Computed values

crystal	space group	method	largest site-resolved magnetic moment [μ_B]	magnetic polarization J [T]	energy of the lowest non-ferromagnetic order relative to the ferromagnetic state [meV per magnetic atom]	expt.
palladium metaarsenate (PdAs$_{2}$O$_{6}$)	P$\bar{3}$1m	r2SCAN	1.36	0.00	-49	ordered moment 1.92 μB (for Pd, 5 K, neutron powder diffraction)